DFT results

We ran HSE06 on C15 Co<sub>2</sub>Zr (remark: in its own antiferromagnetic order) and found that its net spin moment is 0.00 μB/atom. We ran optB86b-vdW on NiGd (Cmcm, #63) (remark: in its own antiferromagnetic order) and found that its net spin moment is 0.00 μB/atom. In the lab, it shows a net moment of 3.6 μB/atom. When NbYbSr<sub>2</sub>O<sub>6</sub> (P2<sub>1</sub>/c, #14) is calculated with B3LYP, the V/N is 14.1 Å^3/atom. As measured, NbYbSr2O6 (P21/c) has a volume of 13.83 Å³/atom (295 K, diffraction). We ran PBE+D3 on La<sub>5</sub>Si<sub>3</sub> (I4/mcm, #140) and found that its La spin moment is 0.00 Bohr magnetons. We ran r2SCAN+D3 on Au<sub>2</sub>Er (I4/mmm, #139) and found that its lattice parameter a is 3.659 Å and its unit cell dimension c is 8.898 Å. In experiments on it, a = 3.665, c = 8.932 Å (CaC2 type). When PtS (P42/mmc) is calculated with r2SCAN+D3, the heat of formation is -0.53 eV per atom. Experiment gives it a formation enthalpy of -81.6 kJ/mol (cooperite). We ran r2SCAN+rVV10 on cesium hexafluorohafnate (P-3m1, #164) (remark: the highest of several in any direction) and found that its LO phonon frequency at Γ is 539 cm⁻¹. When Ba6BiB3S12 (P21/c) is calculated with PBE0, the lattice parameter a is 12.999 Å, the b lattice parameter is 21.177 Å, the unit cell dimension c is 8.503 Å and the β is 102.04 °. When LiIn (Fd-3m) is calculated with r2SCAN, the bulk modulus K is 37 GPa. In experiments on it, the bulk modulus is 39 GPa (NaTl type). When cesium carbonate (P2<sub>1</sub>/c, #14) is calculated with LAK, the V/N is 21.2 Å^3/atom. In the lab, it shows a volume of 21.21 Å³/atom (diffraction). We ran an optimally tuned hybrid with spin-orbit coupling on wurtzite zinc sulphide (P6<sub>3</sub>mc, #186) (on the r2SCAN structure) and found that its calculated bandgap energy is 4.06 eV. Experimentally, it has a band gap of 3.91 eV (2H, 2 K, gap at Gamma). When lutetia (Ia-3, #206) is calculated with revPBE+D3, the lattice parameter a is 10.394 Å. Experiment gives Lu2O3 (Ia-3) a = 10.39 Å (D5_3 (bixbyite type), diffraction). We ran LDA on Rb3Ta2AsS11 (Cc) and found that its heat of formation is -0.90 eV per atom. When dimorphite (tetraarsenic trisulfide) is calculated with r2SCAN0, the lattice parameter a is 9.446 Å, the b lattice parameter is 8.261 Å and the unit cell dimension c is 10.573 Å. Experimentally, it has a = 9.12, b = 7.99, c = 10.1 Å (diffraction, on the paper's own axes). We ran PBEsol on KBOC (R3m, #160) and found that its lattice parameter a is 10.062 Å and its unit cell dimension c is 8.911 Å. Experiment gives it a = 10.075, c = 8.864 Å (296 K, diffraction). We ran PBE+D3 on Mg<sub>7</sub>Si<sub>4</sub>O<sub>16</sub>H<sub>2</sub> (C2, #5) and found that its bulk modulus K is 139 GPa. When Mg1.75SiH0.5O4 (alloy, wadsleyite, Imma) is measured, the bulk modulus is 153 GPa (single crystal, hydrous; K0' fixed at 4, single-crystal X-ray diffraction). We ran revPBE+D3 on RhGd (Pm-3m, #221) and found that its lattice parameter a is 3.394 Å. Experiment gives RhGd (Pm-3m) a = 3.443 Å (CsCl type). When B2 MgLa is calculated with revPBE, the lattice parameter a is 4.004 Å. Measurements on it find a = 3.98 Å (B2). We ran LDA on body-centered tetragonal indium and found that its stiffness matrix element C33 is 56.2 GPa, its stiffness matrix element C44 is 6.2 GPa and its stiffness matrix element C66 is 7.2 GPa. In the lab, it shows a C33 of 45.2 GPa (body-centered tetragonal, single crystal, 298 K, adiabatic), a C44 of 6.52 GPa (tetragonal, single crystal) and a C66 of 12.1 GPa (body-centered tetragonal, single crystal, 298 K, adiabatic). We ran AM05 on Sm4GaSbS9 (Aea2) and found that its lattice parameter a is 13.562 Å, its b lattice parameter is 13.863 Å and its unit cell dimension c is 14.220 Å. Experiment gives it a = 13.64, b = 13.983, c = 14.166 Å (293 K, diffraction, on the paper's own axes). We ran HSE06 on Th2Se5 (Pbcn) and found that its calculated E<sub>g</sub> (direct) is 1.54 eV. We ran PBE on Dy2S3 (Pnma) and found that its heat of formation is -2.08 eV per atom. We ran PBE0 on lithium trihydrogen selenite (Pc, #7) (on the r2SCAN structure) and found that its calculated bandgap energy is 6.63 eV. As measured, Li(H2SeO3)(HSeO3) (Pc) has an optical gap of 4.9 eV (single crystal, 293 K, optical absorption edge). When manganese germanium diphosphide (I-42d, #122) is calculated with revPBE+D3 (remark: D3 may have made this false), the calculated E<sub>g</sub> (direct) is 0.41 eV.